Simulation summary

| formula | symmetry | observed | method | remark | result |
|---|---|---|---|---|---|
| orthorhombic Rb3SmSb2 | Ibam | - | HSE06 | 4f levels left out | calculated minimum direct band gap 1.47 eV; calculated band gap with SOC 1.43 eV |
| spinel CuFeCr4S8 | - | - | HSE06 | - | calculated minimum direct band gap 1.48 eV |
| double perovskite Ba2MgMoO6 | - | band gap = 2.7 eV (powder, diffuse reflectance) | HSE06 | - | calculated minimum direct band gap 3.50 eV |
| monoclinic SrAg3GaSe4 | C2/c | - | r2SCAN | - | calculated minimum direct band gap 1.07 eV |